Calculated properties

compound & symmetry & case & experimental value & method & remark & theoretical smallest direct gap [eV] \\
\hline
rock-salt ZnO & Fm$\bar{3}$m, no. 225 & (110) biaxial strain, ε = -3% & unstrained ZnO (P63mc): band gap 3.35 eV (300 K) & DFT (PBE) & - & 1.867 \\
BaAl$_{2}$HfO$_{6}$ & I$\bar{4}$2m, no. 121 & - & - & PBE0@PBE & - & 5.810 \\
TaSbV$_{2}$O$_{10}$ & P4, no. 75 & (001) biaxial strain, ε = -0.8% & - & DFT (PBEsol) & - & 2.220 \\
CdZnS$_{2}$ & P3m1, no. 156 & - & - & HSE06@PBE & - & 2.282 \\
Hg$_{2}$MoO$_{4}$ & - & atomically thin sheet & - & HSE06@PBE & - & 3.764 \\
BaCa$_{2}$PAs & P4mm, no. 99 & - & - & GW (G0W0 from PBE) & - & 2.620 \\
Cd$_{3}$Se$_{2}$Te & P3m1, no. 156 & (0001) biaxial strain, ε = +1% & - & DFT (PBEsol) & doubtful: the gap is so narrow that the bands may be crossed or inverted & 0.107 \\
LaAlO$_{3}$ & P3m1, no. 156 & - & LaAlO3 (R-3c): band gap 5.6 eV (single crystal, optical measurement) & LDA (VWN) & - & 2.645 \\
HfCl$_{4}$ & P2/c, no. 13 & uniaxial strain ∥ [100]: +2% & - & HSE06@PBE & - & 5.466 \\
Al$_{2}$SnWO$_{8}$ & Cm, no. 8 & +1.12% shear, axes [100] and [010] & - & HSE06@PBE & - & 3.948 \\
InPS$_{3}$ & Immm, no. 71 & - & - & DFT (PBE) & - & 1.672 \\
InBN2 & P3m1 & - & - & DFT (PBEsol) & - & 0.764 \\
MgZnGe$_{2}$O$_{6}$ & Pmc2$_{1}$, no. 26 & - & - & HSE06@PBE & - & 3.844 \\
BiSbSe$_{3}$ & Cc, no. 9 & under biaxial strain of +2% in the (100) plane, other dimensions fixed & - & HSE06@PBE & - & 1.637 \\
AuAlSe$_{2}$ & P6$_{3}$/mmc, no. 194 & - & - & PBEsol+D3 & - & 1.093 \\
InP & P6$_{3}$mc, no. 186 & constrained to the InAs lattice & InP (P63mc): band gap 1.42 eV (nanostructure, 300 K, photoluminescence) & HSE06 hybrid DFT & - & 0.882 \\
Ga$_{3}$AlO$_{6}$ & R3, no. 146 & - & Al0.5Ga1.5O3 (alloy, monoclinic beta, C2/m): band gap 5.15 eV (film, XPS energy loss onset) & TPSS & - & 3.640 \\
Na2SrV4O12 & P4/nbm & +3% uniaxial strain along [110] & - & HSE06 hybrid DFT & - & 4.499 \\
Cs2Pb2Cl3I3 & Pmm2 & - & - & DFT (PBE) & - & 1.914 \\
Sb$_{2}$Se$_{3}$ & - & atomically thin sheet & - & PBE0@PBE & - & 1.929 \\
In$_{2}$Ga$_{2}$Se$_{3}$Te & P3m1, no. 156 & +2.25% shear, axes [1$\bar{1}$00] and [0001] & - & HSE03 & - & 0.488 \\
Cu$_{2}$InAlO$_{4}$ & P$\bar{3}$m1, no. 164 & - & - & PW91 & - & 1.389 \\
Ge$_{3}$SiO$_{8}$ & R$\bar{3}$, no. 148 & (0001) biaxial strain, ε = +1.2% & - & r2SCAN+D3(BJ) & - & 2.062 \\
Sr$_{2}$AlBiO$_{6}$ & Fm$\bar{3}$m, no. 225 & pressurized to 6 GPa & - & rev-vdW-DF2 & - & 0.809 \\